First-principles data

At the r2SCAN level, CoMo3 [Immm, No. 71] (+0.5% uniaxial strain along [001]) shows an atomic volume of 14.7 Å3/atom.
According to rVV10, γ-InSe [R3m] (remark: without LO-TO splitting) has a maximum zone-center phonon frequency (no LO-TO splitting) of 211 cm⁻¹. Experiment gives it a highest zone-centre phonon of 227 cm⁻¹ (gamma (layered), Raman).